First-principles data

When AgAuO2 (Pmna) is calculated with MACE-MPA-0 (machine-learned potential) (remark: doubtful: it relaxed to a cell whose proportions differ from the given one's by over 8%), the formation energy per atom is -0.25 eV per atom.

We ran OFR2 on Ru5W (P-62m) and found that its average volume per atom is 13.8 Å3/atom.

We ran r2SCAN on NiFe2Mn2 (I4mm) (uniaxial [001] strain of +1%) and found that its average volume per atom is 13.0 Å3/atom.

We ran PBEsol on lithium aluminum disulfide (P-4m2) and found that its average volume per atom is 19.5 Å3/atom.

We ran r2SCAN on MnBaSO (P2_1/m) (fixed BaCoSO cell) and found that its highest phonon frequency at q = 0 for the cell used in the calculation is 645.9 cm-1.

We ran r2SCAN on ordered Rb0.5Li0.5Br (Immm) (uniaxial [100] strain of +0.75%) and found that its average volume per atom is 31.6 Å3/atom. Measurements on unstrained Rb0.5Li0.5Br (Cmcm) find a volume of 31.56 Å³/atom (diffraction).

When PbSi3CGe3 (Amm2) is calculated with HISS, the average volume per atom is 18.8 Å3/atom.

We ran GW (G0W0@r2SCAN) on LaScIn2O6 (R-3) (on the lattice of LaAlIn2O6) and found that its calculated bandgap is 4.88 eV.

We ran PBEsol on CuCa2Sr (P4mm) and found that its DOS within ~0.2 eV of EF is 0.934 states/eV per atom, its Fermi-surface average of vF is 3.291 10⁵ m/s, its shear modulus (VRH average) is 12.60 GPa, its Hill Young's modulus EH is 31.96 GPa, its elastic tensor component C11 is 50.53 GPa and its elastic tensor component C12 is 5.71 GPa.

We ran DD-r2SCANH on MgNa2SiSe4 (I-42m) and found that its calculated bandgap is 4.00 eV.

When W2Nb2VTaC6 (Amm2) is calculated with r2SCAN, the average volume per atom is 10.6 Å3/atom.

We ran PBEsol on NH4I (Imm2) (fixed NH4At cell) (remark: without LO-TO splitting) and found that its highest phonon wavenumber at q = 0 (without LO–TO splitting) is 3281 cm-1.

When ordered FrK2I2Br0.5Cl0.5 (Cm) is calculated with PET-MAD-S 1.6 (machine-learned potential), the shear modulus (VRH average) is 5.66 GPa, the Hill Young's modulus EH is 14.43 GPa, the highest phonon frequency at q = 0 for the cell used in the calculation is 133.0 cm-1, the VRH Poisson's ratio is 0.275, the longitudinal wave velocity of the polycrystalline aggregate is 2.222 km s⁻¹ and the aggregate shear-wave velocity VS is 1.238 km s⁻¹.

We ran HSE06 on Al4Cu5Ta (P4/mmm) and found that its DOS within ~0.2 eV of EF is 0.188 states/eV per atom.

When PdCd (Pm-3m) (on the lattice of PdIn) is calculated with PBEsol (remark: without LO-TO splitting), the highest phonon wavenumber at q = 0 (without LO–TO splitting) is 157 cm-1.

We ran MS1 on ordered Mg2Si0.5Ge0.5O4 (F-43m) and found that its formation energy per atom is -2.68 eV per atom.

When 1T-TaS2 (P-3m1) (+1.2% biaxial strain in the (0001) plane) is calculated with HSE06+D3(BJ), the DOS within ~0.2 eV of EF is 0.425 states/eV per atom, the Fermi-surface average of vF is 6.214 10⁵ m/s, the E(ε) − E(0) is 3.619 meV per atom and the average in-plane normal stress (+ tensile, − compressive) is 2.785 GPa.

We ran AM05 on InAgGeSe4 (I-4) (uniaxial [001] strain of +1%) and found that its E(ε) − E(0) is 0.229 meV per atom and its σ_uniaxial (tensile > 0) is 0.288 GPa.

When ordered In0.5Al1.5NAs (P3m1) is calculated with MACE-MPA-0 (machine-learned potential), the formation energy per atom is -0.36 eV per atom.

We ran BLYP on NbP2 (C2/m) (+1% biaxial strain in the (001) plane) and found that its average volume per atom is 17.4 Å3/atom.

We ran DD-r2SCANH on Zn2CdBe2S5 (R3m) and found that its calculated direct band gap is 3.851 eV.

When titanium(IV) telluride (P6_3mc) (biaxially strained by +4.5% in the (0001) plane) is calculated with LDA, the average volume per atom is 26.6 Å3/atom. As measured, unstrained TiTe2 (P-3m1) has a volume of 26.76 Å³/atom (diffraction).

We ran r2SCAN on Mg2Ba3 (P-3m1) and found that its 300 K lattice-scattering resistivity in the basal plane is 111.6 μΩ-cm, its c-axis electron-phonon resistivity at 300 K is 111.2 μΩ-cm, its electron-phonon coupling constant λ is 0.637 and its electron MFP at 300 K is 2.794 nm.

When CoRhFeSi (F-43m) is calculated with HSE06 (remark: doubtful: the cell is unstable against strain in DFT), the longitudinal wave velocity of the polycrystalline aggregate is 6.470 km s⁻¹, the aggregate shear-wave velocity VS is 3.482 km s⁻¹ and the Debye characteristic temperature from elastic data is 500.5 K.

When W2N (P63/mmc) is calculated with PBEsol, the ρ × λ parallel to the c axis is 7.286 10⁻¹⁶ Ω m².

We ran rMS-RPBEl on ZrPtPdZn (F-43m) and found that its average volume per atom is 16.4 Å3/atom.

When In2Tl3P3S3 (Pmm2) is calculated with r2SCAN, the average volume per atom is 27.9 Å3/atom.

When ordered Cd0.75Zn0.25Te (Amm2) (uniaxial [100] strain of -1.5%) is calculated with r2SCAN (remark: without LO-TO splitting), the highest phonon wavenumber at q = 0 (without LO–TO splitting) is 160 cm-1.

We ran r2SCAN on InPdCa2N (P4/mmm) and found that its D_calc is 5.277 g/cm3, its mean nearest-neighbour distance is 2.453 Å, its cell length a is 4.873 Å, its lattice constant c is 4.180 Å and its ⟨dNN⟩ (Pd site, 2-fold coordination) is 2.090 Å.

We ran HSE06 on SnInAg2Sb2 (R3m) and found that its formation energy per atom is 0.08 eV per atom.

When Al2Ga2B3Sb7 (I-4m2) is calculated with r2SCAN, the average volume per atom is 24.1 Å3/atom.

When 3R-silver aluminium oxide (ε = -2.25% along [1-100], all other strain components zero) is calculated with PBEsol, the E(ε) − E(0) is 5.883 meV per atom and the σ_uniaxial (tensile > 0) is -7.334 GPa.